Co4MnFe3 in Im-3m by HSE06 -> net magnetic moment μ 2.38 μ_B/atom
NiNbTe in P3m1, in the unit cell of NiSbTe by LDA -> net magnetic moment μ 0.00 μ_B/atom
FePd$_2$Cu in P4/mmm, -1.5% uniaxial deformation along [001] by HISS (remark: doubtful: it relaxed to a cell whose proportions differ from the given one's by over 8%) -> net magnetic moment μ 0.95 μ_B/atom
V2Mn3Al in Cmmm, +0.8% uniaxial strain along [100] by r2SCAN (remark: doubtful) -> net magnetic moment μ 0.68 μ_B/atom
VPtGa in P-62m by BEEF-vdW -> net magnetic moment μ 0.22 μ_B/atom
HfRhCo$_4$ in F-43m, in the unit cell of NbRhCo$_4$ by LDA -> net magnetic moment μ 0.93 μ_B/atom
RhAu in I41/amd, on the lattice of RhPt by r2SCAN+SOC -> net magnetic moment μ 0.50 μ_B/atom
Co2Ni3Ag in P4/mmm, -1.5% biaxial strain in the (001) plane by HSE06 -> net magnetic moment μ 1.07 μ_B/atom
CoZn$_3$Te$_4$ in P-42m by HSE06 -> net magnetic moment μ 0.00 μ_B/atom
MgV$_2$O$_5$ in Cmcm by PBEsol+U -> net magnetic moment μ 0.25 μ_B/atom
Co4CuAgAl2 in Cmmm, +3% biaxial strain in the (001) plane by mBEEF -> net magnetic moment μ 0.76 μ_B/atom
Zr$_2$Hf$_2$CoIrSi$_4$ in C222, in the unit cell of Zr$_2$Ta$_2$CoIrSi$_4$ by PBEsol -> net magnetic moment μ 0.09 μ_B/atom
L10 FePt in P4/mmm, +1% uniaxial strain along [100] by r2SCAN+rVV10 -> net magnetic moment μ 1.78 μ_B/atom [observed: unstrained FePt (P4/mmm): net moment 1.7 μB/atom]
NbFeP in F-43m, in the unit cell of NbFeAs by PBEsol -> net magnetic moment μ 0.00 μ_B/atom
ZrVSi$_2$O$_7$ in C2 by r2SCAN -> net magnetic moment μ 0.27 μ_B/atom
Mo$_3$Ni in Pm-3n, in the unit cell of Ta$_3$Ni by HSE06 -> net magnetic moment μ 0.08 μ_B/atom
LiSmS$_2$ in R-3m, strained +2.25% in shear between [0001] and [11-20] by PBEsol -> net magnetic moment μ 1.25 μ_B/atom
FeNi3B2 in Fmm2 by r2SCAN-L (remark: not the ground state) -> net magnetic moment μ 0.43 μ_B/atom
TaVPt$_6$ in Cmmm, +2.4% isotropic strain within the (001) plane by HSE06 -> net magnetic moment μ 0.20 μ_B/atom
MoCl$_3$ in R-3c by PBEsol -> net magnetic moment μ 0.00 μ_B/atom
HfCo$_2$In in Immm by r2SCAN -> net magnetic moment μ 0.29 μ_B/atom
Nb$_6$Mo$_4$CoRu in I4/mmm by LDA -> net magnetic moment μ 0.00 μ_B/atom
RuSeF in P3m1, in the unit cell of RuSF by r2SCAN -> net magnetic moment μ 0.33 μ_B/atom
ZrMo3S5Te3 in P3m1 by rMGGAC -> net magnetic moment μ 0.07 μ_B/atom
FeO in Cmc2$_1$, in the unit cell of MnO by HSE12s (remark: doubtful: it relaxed to a cell whose proportions differ from the given one's by over 8%) -> net magnetic moment μ 0.00 μ_B/atom
CoAuAg$_2$ in R3m by PBEsol -> net magnetic moment μ 0.43 μ_B/atom
Nd$_3$BaN in Pm-3m by PBEsol -> net magnetic moment μ 2.32 μ_B/atom
Fe4Ag5 in I4/mmm by PBEsol -> net magnetic moment μ 1.17 μ_B/atom
Ti$_2$V$_4$CN$_5$ in P3m1, in the unit cell of Ti$_2$W$_4$CN$_5$ by PBEsol -> net magnetic moment μ 0.17 μ_B/atom
LiTiTe$_2$ in P-3m1, in the unit cell of LiScTe$_2$ by r2SCAN -> net magnetic moment μ 0.25 μ_B/atom
MnFeIn$_2$ in Fm-3m by HSE06 -> net magnetic moment μ 1.76 μ_B/atom
Eu$_2$Bi$_3$ in Immm by r2SCAN -> net magnetic moment μ 2.75 μ_B/atom